Q: What does PBE+D3(BJ) give for B substituting for Be in BeBr2 (space group Ibam) (10% B) (remark: doubtful: the cells may differ in a second way, such as a distortion that only some of them made, so their differences needn't come from the stated change)?
A: The calculated widest gap near the Fermi level is 3.288 eV and the calculated gap between filled and empty levels is 0.485 eV.

Task: estimate the LDA result for In substituting for Pb in Pb2SSe (space group R-3m) (1 in 14).
Answer: calculated widest gap near the Fermi level 0.446 eV and calculated gap between filled and empty levels 0.000 eV
In experiments on undoped PbS0.5Se0.5 (alloy, Fm-3m), the band gap is 0.33 eV (300 K).

Q: What does vdW-DF-cx give for ordered ZnS0.5Te0.5 (space group P3m1, #156) (remark: doubtful)?
A: The calculated widest gap near the Fermi level is 0.483 eV.
In experiments on ZnS0.5Te0.5 (alloy), the band gap is 2.36 eV.

Task: estimate the HSEsol result for F substituting for O in MgO (space group Fm-3m) (1 in 16) (remark: doubtful: the moment doesn't fit the electron count, so bands are partly filled on this k-mesh).
Answer: calculated widest gap near the Fermi level 5.367 eV, calculated gap between filled and empty levels 0.000 eV, net spin moment of the cell 0.750 μB and largest spin moment on one atom 0.017 μB
Experiment gives undoped MgO (Fm-3m) a band gap of 7.8 eV.

Q: What does LDA give for CoSbS (cobalt antimony sulfide) (space group P213, #198)?
A: The calculated widest gap near the Fermi level is 0.520 eV and the calculated gap between filled and empty levels is 0.520 eV.
When CoSbS (phase not stated) is measured, the band gap is 0.69 eV (from high-temperature resistivity, resistivity Arrhenius fit).

Task: estimate the r2SCAN0 result for Ge5Si3 (space group Cm).
Answer: calculated widest gap near the Fermi level 1.515 eV and calculated gap between filled and empty levels 1.515 eV

Task: estimate the AM05 result for B2 Te5 (space group I4/m, #87).
Answer: calculated widest gap near the Fermi level 0.850 eV and calculated gap between filled and empty levels 0.850 eV

Q: What does revTPSS give for O1-NiO2 (space group P-3m1) (under -0.5% of biaxial strain in the (0001) plane)?
A: The calculated widest gap near the Fermi level is 0.979 eV and the calculated gap between filled and empty levels is 0.979 eV.